First-principles data

Calculations on Lu₂Si₂O₇ (space group Fd3̄m, #227) with r2SCAN meta-GGA yield a V/N of 9.8 Å3/atom. When Lu2Si2O7 (C2/m) is measured, the volume is 12.51 Å³/atom (293 K, diffraction).
Calculations on substitutional As on the Se site (As(Se)) in AgDyBaSe₃ (space group Cmcm, #63) with r2SCAN, against HSE06's band edges (remark: 4f levels left out) yield a dopant acceptor level above the VBM of 0.55 eV and a depth of the deepest CTL from the closest band edge of 0.55 eV.
Calculations on W₂BeN₄ (space group R3̄m, #166) with r2SCAN+rVV10 yield a net magnetic moment μ of 0.00 μ_B/atom.
Calculations on the (110) surface of PbSr₆GeO₂ (space group Fm3̄m, #225) with r2SCAN meta-GGA (remark: on (110), N next to Sr, H to O) yield a r2SCAN energy of NH₃ fragments coadsorbed on neighboring sites of -0.98 eV.
With r2SCAN meta-GGA, we obtain for FePd (space group P2/m) a calculated density of 9.80 g/cm^3, a formation energy with respect to competing phases of 47 meV atom⁻¹, a cohesive energy of 4.46 eV/atom and a DOS at EF of 0.63 per eV per atom.
With r2SCAN meta-GGA, we obtain for the (401̄) surface of Hf₃Sc₅Mg₄N₁₂ (space group C2/m, #12) (slab: large) a DFT-r2SCAN adsorption energy of atomic fluorine of -0.82 eV.
With r2SCAN meta-GGA, we obtain for the (131) surface of NiW₃B₃ (space group Cmcm, #63) (spin polarization neglected) an E_surf of 3.28 J/m^2.
With r2SCAN meta-GGA, we obtain for Ga₁₅Co₁₆Mo₁₆ (space group I4̄3m, #217) (elements: metals) a lowest energy change on exchanging the positions of two dissimilar atoms of 0.40 eV.
With PET-MAD corrected by r2SCAN, by classical dynamics, we obtain for WTa₂Na₂S₆ (space group Cmc2₁, #36) (element: Na, temperature: 600, vacancies: 2) a log10 of the Na tracer diffusion coefficient (or its upper bound) at 600 K with 2% Na vacancies, from MD with a DFT-corrected potential of -5.22 cm²/s and a log₁₀ of the 600 K Na ionic conductivity σ (Na vacancy fraction 2%, may be an upper limit) of -0.39 log₁₀ of S/cm.
Calculations on In₂PdLi (space group Fm3̄m, #225) (temperature: 1200) with PET-MAD, by classical dynamics at 300 K yield a coefficient of linear thermal expansion (CLTE) at 300 K from MD simulations using a universal machine-learning potential of 23.7 10⁻⁶/K.
With the study of doping limits (r2SCAN, against HSE06's band edges), we obtain for SnAlInCdN₄ (space group I4̄, #82) a p-type Fermi-level pinning energy above the valence-band maximum of 2.35 eV and a depth of the n-type pinning level below the bottom of the conduction band of -1.09 eV.
With r2SCAN meta-GGA, we obtain for Li2CaRuSi (space group P4/nmm) a computed electronic band gap of 0.00 eV.
With r2SCAN meta-GGA, we obtain for the (112) surface of Ta4WGe3 (space group I4/mcm) a vacuum work function of 4.00 eV.
Calculations on GdCu6AlSb6F42 (space group P-1) with r2SCAN meta-GGA (remark: the magnetic order is undecided) yield a net magnetic moment μ of 0.00 μ_B/atom.
Calculations on the (012) surface of HfGeSe₄ (space group P2₁/c, #14) with r2SCAN+rVV10 yield an E_surf of 0.38 J/m^2.
With r2SCAN meta-GGA, we obtain for TaRhO₄ (space group P2/c, #13) a net magnetic moment μ of 0.00 μ_B/atom.
Calculations on MnFeSnSb₂P₆O₂₄ (space group R3, #146) (carriers: electrons) with HSE06 hybrid DFT (remark: without spin-orbit coupling) yield a min[E_CB2(k) − E_CB1(k)] for k near the CBM (HSE06, up to 5 eV) of 0.87 eV.
Calculations on ordered Cu₃Mg₁.₂Cd₀.₈SbO₆ (space group P1̄, #2) with HSE06 hybrid DFT yield a computed minimum direct band gap of 1.83 eV and a computed band gap including spin-orbit coupling of 1.83 eV.
Calculations on ordered IrAsTe₀.₃₇₅Se₀.₆₂₅ (space group R3, #146) with r2SCAN+rVV10 yield a net magnetic moment μ of 0.00 μ_B/atom.
With r2SCAN meta-GGA, we obtain for V₅TiC₆ (space group C2/m, #12) an elongation of the Wulff shape of 1, a flatness of the Wulff construction of 1, an area-weighted mean surface energy from the Wulff construction of 1.43 J/m^2, a ΔEf (5 nm particle) of -0.488 eV/atom and a sphericity of the equilibrium crystal shape of 0.81.
Calculations on NiAs-type ScTe with r2SCAN+rVV10 yield a G of 39 GPa and a tensile modulus of 98 GPa.
With r2SCAN0, we obtain for Zr₇LaSr₁₆O₃₂ (space group P1̄, #2) a computed electronic band gap of 2.15 eV.
With r2SCAN meta-GGA, we obtain for IrRu₃Pt₂Mg₂O₁₆ (space group Imm2, #44) a compression modulus of 222 GPa.
Calculations on HfSiTe (space group P4/ncc) with r2SCAN+D4 yield a V/N of 23.8 Å3/atom. When HfSiTe (P4/nmm) is measured, the volume is 21.84 Å³/atom (diffraction).